| Formula | Symmetry | System | Theory | Remark | Result | measured |
|---|---|---|---|---|---|---|
| KPO3 | R3m | - | DFT-LDA | - | formation energy per atom -2.3 eV atom⁻¹ | KPO3 (monoclinic, P21/c): formation enthalpy -1246 kJ/mol |
| ZnCu2GeTe4 | I-42m | - | HSEsol | - | calculated E_g^dir 0.580 eV | - |
| ordered Cs0.5Rb0.5NaZr0.5Ti0.5O3 | Amm2 | - | r2SCAN+D3(BJ) | doubtful: it includes the strain energy of another functional's geometry | mixing enthalpy with respect to Amm2 CsRbNa2Ti2O6 and Amm2 CsRbNa2Zr2O6 7.497 meV per atom | - |
| Zn7S3Te4 | Imm2 | +4.5% shear strain between [001] and [100] | PET-OMat-S (machine-learned potential) | - | lowest optical phonon frequency at Γ (imaginary shown as negative) 36.05 cm-1 | - |
| BiNaRbKF6 | F-43m | - | PBEsol+D3(BJ)-ATM | - | hole conductivity effective mass (directional harmonic mean) 5.194 mₑ | - |
| ZrHfAsN | R3m | - | r²SCAN | - | volume 16 A^3/atom | - |
| ZrSiNbN3 | P3m1 | - | GGA-PBEsol | - | near-Fermi-level density of states (DOS, window half-width ≈ 0.2 eV) 0.281 states/eV per atom; VRH shear modulus G 160.9 GPa; modulus of elasticity (Hill average) 404.8 GPa; elastic constant C11 464.0 GPa; elastic constant C12 197.9 GPa; elastic constant C13 163.4 GPa | - |
| ordered SrPb2Te2.5S0.5 | C2/m | - | mBEEF | doubtful | CBM effective mass 0.18 mₑ | - |
| Al2InNP2 | I-4m2 | -1.5% uniaxial strain along [001] | r²SCAN | - | volume 18 A^3/atom | - |
| GaY3O6 | Cmc21 | - | DD-r2SCANH+SOC | - | calculated E_g^dir 6.787 eV | band gap 5.49 eV (powder, UV-visible absorption) |
| Mg2AuBaSi | I4mm | - | r²SCAN | - | formation energy per atom -0.5 eV atom⁻¹ | - |
| NbMg4O5 | I4/m | - | GGA-PBEsol | - | K_0 163 GPa | - |
| AlPd6Mo | P4/mmm | - | HISS | - | near-Fermi-level density of states (DOS, window half-width ≈ 0.2 eV) 0.196 states/eV per atom; spin polarization near the Fermi level 35.50 %; maximum site-projected spin moment 1.893 μ_B | - |
| Ga2Ba | Fd-3m | - | GGA-PBEsol | - | directionally averaged bare plasma frequency 5.364 eV; product of resistivity and electron mean free path, averaged over directions 12.43 10⁻¹⁶ Ω m²; isotropic Poisson ratio (VRH) 0.204; polycrystalline longitudinal sound velocity 3.740 km s⁻¹; shear sound speed (polycrystalline) 2.281 km s⁻¹; Θ_D (elastic) 261.0 K | - |
| Ir7PdSi4 | I-42m | - | WC | - | volume 15 A^3/atom | - |
| ordered Zr0.5Hf0.5N | Pmma | - | GGA-PBEsol | - | Θ_D (elastic) 573.5 K | - |
| NiPdFe2Mn2 | P2/m | - | optPBE-vdW | - | net spin moment 2.2 μ_B/atom | - |
| In4TaHf | P4/mmm | - | r2SCAN+SOC | - | near-Fermi-level density of states (DOS, window half-width ≈ 0.4 eV) 0.449 states/eV per atom; mixing enthalpy with respect to P4/mmm HfIn2 and P4/mmm TaIn2 -5.250 meV per atom | - |
| delta-SnAu | - | +1% uniaxial strain along [11-20] | GGA-PBEsol | doubtful: the k-mesh, or the interpolation on it, may be too coarse | strain energy 0.086 meV per atom; uniaxial stress (+ tensile, − compressive) 0.263 GPa | - |
| Pt2YLa | Amm2 | -0.8% biaxial strain in the (001) plane | HSE | without LO-TO splitting | top zone-centre optical mode 152 cm-1 | - |
| ordered In0.2Ga0.8P0.8Sb0.2 | R3m | +6.75% shear strain between [11-20] and [1-100] | r²SCAN | - | lowest optical phonon frequency at Γ (imaginary shown as negative) 39.05 cm-1 | - |
| CuSr2LiO4 | P4/mmm | - | B3PW91 | - | calculated bandgap energy 2.0 eV | - |
| ordered In0.5Ga0.5N | R3m | -1% biaxial strain in the (0001) plane | r²SCAN | - | calculated E_g^dir 0.527 eV | In0.5Ga0.5N (alloy, wurtzite, P63mc): band gap 1.75 eV (film, 295 K, optical absorption) |
| Mo2Ru4AgAl | R-3m | -1.2% uniaxial strain along [0001] | LAK | - | near-Fermi-level density of states (DOS, window half-width ≈ 0.2 eV) 0.281 states/eV per atom | - |
| ordered Mg0.5Zn0.5SnSe1.5Te0.5 | Cm | - | GGA-PBEsol | - | formation energy per atom -0.5 eV atom⁻¹ | - |
| CaS3 | Aea2 | -0.75% biaxial strain in the (001) plane | GAM | - | mean clamped-ion dielectric constant 5.004; orientationally averaged refractive index in the long-wavelength limit 2.237 | - |
| GaNaSi | P4/nmm | - | PET-OMAD-S (machine-learned potential) | - | volume 21 A^3/atom | - |
| KNaZnTe2 | I-4m2 | - | GGA-PBEsol | - | maximum zone-centre vibrational frequency of the computational cell 242.8 cm-1 | - |
| ZrScSi2As2 | P4mm | - | HISS | - | K_0 111 GPa | - |
| SnHfS4 | I-4 | - | DFT-LDA | doubtful: it relaxed to a cell whose proportions differ from the given one's by over 8% | formation energy per atom -0.8 eV atom⁻¹ | - |
| MgBeZn4Se6 | P3m1 | - | GGA-PBEsol | - | volume 22 A^3/atom | - |
| NiTa3 | Pm-3n | - | MS-B86bl | - | near-Fermi-level density of states (DOS, window half-width ≈ 0.2 eV) 0.963 states/eV per atom | - |